2H-moly disulfide, external pressure of 2 GPa / non-SCC DFTB+LJ (tight binding) / theoretical band gap 1.7 eV
Sn4CSi3 in #38 / hybrid DFT (HSE06) / theoretical band gap 0.0 eV
Cs2KRbSe6 in Cm, on the lattice of Cs2KRbTe6 / MS0 / theoretical band gap 1.4 eV
Pb5S2I6 in #12 / HSEsol / theoretical band gap 2.4 eV [experimental value: optical gap = 2.0 eV (approximate value, reflection spectra)]
SnCdZn2O4 in #156 / DFT (r2SCAN) / theoretical band gap 0.0 eV
Pd7Al3 in #12, under biaxial strain of -0.8% in the (010) plane / DFT (r2SCAN) / theoretical band gap 0.0 eV
RbGaHf2O6 in P4/mmm / HSE06@PBE / theoretical band gap 3.3 eV
Ag2PbTe3 in #36 / hybrid DFT (HSE06) / theoretical band gap 0.0 eV
cubic titanium trialuminide, under biaxial strain of -0.75% in the (001) plane / DFT (LDA) / theoretical band gap 0.0 eV [experimental value: unstrained TiAl3 (phase not stated): band gap = 0 eV (metallic, no gap)]
nickel ditelluride in #205, in the unit cell of PdTe2 / DFT (r2SCAN) / theoretical band gap 0.0 eV [experimental value: unstrained NiTe2 (P-3m1): band gap = 0 eV (a metal, no gap)]
C4H5N3O2 in #1, external pressure of 6 GPa / MVS / theoretical band gap 2.3 eV
Ti3Si in Fm-3m / hybrid DFT (HSE06) / theoretical band gap 0.0 eV